Computed values

RbCr11O17 (R3m) by PBE+U -> magnetic moment 1.14 μB per atom
SnSe, sheet, on the lattice of GeSe by DFT-HSE06 -> calculated band gap 1.28 eV
TiNiSi$_{2}$ (P4/mmm, tetragonal), ε$_{biax}$ = +0.75% in the (010) plane by SevenNet-l3i5 (machine-learned potential) -> energy relative to the unstrained cell 0.834 meV/atom, mean in-plane stress, positive in tension 1.359 GPa
VTiSi$_{2}$ (Cmmm, orthorhombic) by PET-MAD-S 1.6 (machine-learned potential) -> lowest optical phonon at the zone centre (negative if imaginary) 106.4 cm⁻¹
CaNi$_{4}$C (P6/mmm, hexagonal) by DFT-PBE -> volume 12.3 Å³ per atom
Zn3S2Se (I-4m2), -0.5% biaxial strain in the (001) plane by DFT-r2SCAN -> hole mass (harmonic mean over directions) 0.372 m_e, energy relative to the unstrained cell 0.335 meV/atom, mean in-plane stress, positive in tension -0.466 GPa
Ga$_{4}$Se$_{3}$S (P3m1, trigonal), -3.6% biaxial (0001) strain at constant perpendicular cell length by SevenNet-l3i5+D3(BJ) (machine-learned potential) (remark: without LO-TO splitting) -> highest zone-center phonon 328 cm⁻¹; vs observed: unstrained Ga4Se3S (alloy, P-6m2): highest zone-centre phonon 324.9 cm⁻¹ (300 K, Raman scattering)
Cd$_{2}$HgS$_{2}$Se (Cm, monoclinic) by HSE06@PBE -> calculated smallest direct gap 1.281 eV
alpha-cristobalite SiO$_{2}$ (P4$_{1}$2$_{1}$2, tetragonal), +2% uniaxial strain parallel to [001] by DFT-PBEsol (remark: doubtful) -> lattice constant a 5.063 Å, lattice constant c 7.178 Å; vs observed: unstrained SiO2 (α-cristobalite, P41212): a = 4.97, c = 6.93 Å (298 K)
brookite TiO$_{2}$, ε$_{biax}$ = -0.5% in the (001) plane by LAK -> electron effective mass 1.50 electron masses; vs observed: unstrained TiO2 (anatase, I41/amd): electron mass 1 m_e (approximate)
SrPtSb (P-6m2, hexagonal), ε$_{biax}$ = +0.75% in the (0001) plane by PET-OMat-S (machine-learned potential) -> volume 27.7 Å³ per atom
Mg$_{3}$CdZn$_{4}$O$_{8}$ (Pm, monoclinic) by PET-OMAD-S+D3(BJ) (machine-learned potential) -> volume 12.1 Å³ per atom
Be12Co (I4/mmm) by PET-OMat-S (machine-learned potential) -> volume 8.0 Å³ per atom
AlGaAs2 (P-4m2), -0.8% biaxial strain in the (001) plane by HSE06@PBE -> calculated band gap 1.95 eV
SbP, sheet, +4.5% biaxial strain in its plane by DFT-PBE (remark: doubtful) -> electron affinity 4.27 eV
SiGe (Pmm2), +3% biaxial strain in the (001) plane by GFN1-xTB (tight binding) -> volume 23.8 Å³ per atom
cubic ZrO$_{2}$ (Fm-3m, cubic) by DFT-r2SCAN (remark: doubtful: it includes the strain energy of another functional's geometry) -> energy relative to the P42/nmc structure 32.98 meV/atom
Zr$_{2}$MoWSi$_{8}$ (C222, orthorhombic) by DFT-PBE -> volume 15.1 Å³ per atom
GeSi3 (Fmm2) by DFT-PBEsol -> volume 21.8 Å³ per atom
AuBiAsBr (R3m) by PET-OMAD-S+D3(BJ) (machine-learned potential) (remark: without LO-TO splitting) -> highest zone-center phonon 287 cm⁻¹
AlCl3 (#12), (001)-plane biaxial strain: +2%, cell clamped out of plane by PBE+D3(BJ) -> energy relative to the unstrained cell 4.343 meV/atom, mean in-plane stress, positive in tension 1.793 GPa
8H-ZnS by DFT-r2SCAN -> volume 19.6 Å³ per atom; vs observed: volume 19.71 Å³/atom (8-layer polytype, diffraction)
Mg2ZrTiO6 (P4/mmm) by DFT-PBEsol -> lowest optical phonon at the zone centre (negative if imaginary) -303.7 cm⁻¹
NbTi$_{3}$O$_{8}$ (Pmm2, orthorhombic), +4.5% biaxial (100) strain at constant perpendicular cell length by LAK -> calculated band gap 0.00 eV
Ba$_{2}$SnTiO$_{6}$ (P4mm, tetragonal), under +1.5% shear between [001] and [100] by DFT (LDA) -> electron effective mass 0.50 electron masses
Ruddlesden–Popper Li$_{2}$La$_{2}$Ti$_{3}$O$_{10}$, pressure: 4 GPa by DFT-PBEsol -> volume 11.0 Å³ per atom
Al$_{8}$Te$_{2}$Se$_{3}$S$_{3}$ (P3m1, trigonal), using the Ga$_{8}$Te$_{2}$Se$_{3}$S$_{3}$ cell parameters by PET-OMat-S+D3(BJ) (machine-learned potential) (remark: without LO-TO splitting) -> highest zone-center phonon 455 cm⁻¹
BaCo$_{2}$SbAsO$_{8}$ (R3, rhombohedral) by DFT-r2SCAN -> largest spin moment on one atom 2.676 μB
Zr2SnGeO8 (I-42m) by DFT-r2SCAN -> calculated band gap 3.19 eV
ScIn$_{2}$AlN$_{4}$ (P3m1, trigonal) by DFT-PBEsol (remark: doubtful) -> static dielectric constant 12.4
In2NP (P3m1) by DFT-PBE -> volume 20.9 Å³ per atom
La$_{4}$Y$_{2}$O$_{9}$ (C2/m, monoclinic), -2.25% biaxial (001) strain at constant perpendicular cell length by DFT-PBEsol -> hole mass (harmonic mean over directions) 1.516 m_e, energy relative to the unstrained cell 16.52 meV/atom, mean in-plane stress, positive in tension -7.879 GPa